SrBa₃O₄ (Cmmm, orthorhombic) by optPBE-vdW -> formation energy -2.8 eV atom⁻¹
InMoTiC (P6₃mc, hexagonal) by PET-OMat-S (machine-learned potential) -> formation energy -0.4 eV atom⁻¹
HgZnSSe (R3m) by PET-OMAD-S (machine-learned potential) -> formation energy -0.4 eV atom⁻¹
Li₂CsP (R3̄m, rhombohedral) by PET-MAD-S 1.6 (machine-learned potential) -> formation energy -0.7 eV atom⁻¹
BiY₂O₂ (I4/mmm, tetragonal) by HSE06 -> formation energy -2.9 eV atom⁻¹
Ag₂CuC₃N₃S₃ (Cm, monoclinic) by PET-OMAD-S (machine-learned potential) -> formation energy 0.2 eV atom⁻¹
Al4CSO3 (Cmc21) by PBEsol -> formation energy -1.9 eV atom⁻¹
HfNbSn (I4/mmm) by PBEsol -> formation energy -0.3 eV atom⁻¹
In₂Mg₃O₆ (R3m, rhombohedral) by LDA (remark: doubtful: it includes the strain energy of another functional's geometry) -> formation energy -2.2 eV atom⁻¹
CdMg₂O₃ (I4/mmm, tetragonal) by PBEsol -> formation energy -2.1 eV atom⁻¹
Nb₂Mg₃O₈ (R3̄m, rhombohedral) by PBEsol -> formation energy -2.7 eV atom⁻¹
MgGeSbAsO₈ (Cm, monoclinic) by vdW-DF-cx -> formation energy -1.5 eV atom⁻¹
ScYCS (R3m, rhombohedral) by HSE06 -> formation energy -1.5 eV atom⁻¹
CuLi₂P (F4̄3m, cubic) by RPA@r2SCAN -> formation energy -0.6 eV atom⁻¹
InCu₃ (I4/mmm, tetragonal) by MACE-MPA-0 (machine-learned potential) -> formation energy 0.0 eV atom⁻¹
Mg₄SrRb (F4̄3m, cubic) by PBEsol -> formation energy 0.1 eV atom⁻¹
Pb₅S₄Se (I4/mmm, tetragonal) by BEEF-vdW -> formation energy -0.6 eV atom⁻¹
ZrPbO₃ (Cm, monoclinic) by MS0 -> formation energy -2.6 eV atom⁻¹
NiMo₂Ti₃ (P4/mmm, tetragonal) by PBEsol -> formation energy -0.2 eV atom⁻¹
AuSr₂As (R3m, rhombohedral) by PBEsol -> formation energy -0.8 eV atom⁻¹
AlZr2Ti (P4/mmm) by LDA -> formation energy -0.2 eV atom⁻¹
Al₂VTi (P4/mmm, tetragonal) by GAM -> formation energy -0.3 eV atom⁻¹
GaLiSTe (Cc, monoclinic) by r2SCAN+D3(BJ)-ATM (remark: doubtful: it includes the strain energy of another functional's geometry) -> formation energy -1.0 eV atom⁻¹
ZnMgK₂STe₂ (Cm, monoclinic) by PET-OMAD-S (machine-learned potential) -> formation energy -1.0 eV atom⁻¹
Ga3AlP2N2 (Pm) by r²SCAN -> formation energy -0.5 eV atom⁻¹
HfSiC2 (P63mc) by LDA -> formation energy 0.0 eV atom⁻¹
PtCo₃Mg₄Sb₄ (P4̄3m, cubic) by r²SCAN -> formation energy -0.3 eV atom⁻¹
Hg₃CdTe₄ (Amm2, orthorhombic) by PET-MAD-S 1.6 (machine-learned potential) -> formation energy -0.3 eV atom⁻¹
Ni₄TiZrSi₄ (Cmmm, orthorhombic) by PBEsol -> formation energy -0.8 eV atom⁻¹
Ga₄BNP₄ (Cm, monoclinic) by PET-OMAD-S (machine-learned potential) -> formation energy -0.3 eV atom⁻¹
chalcopyrite TlCuSe₂ by PBEsol -> formation energy -0.2 eV atom⁻¹; vs observed: formation enthalpy -97.91 kJ/mol, or -0.2537 eV/atom (298 K, EMF with Cu4RbCl3I2 solid electrolyte)
Sc4Si3GeO14 (Pm) by r2SCAN+rVV10 -> formation energy -3.3 eV atom⁻¹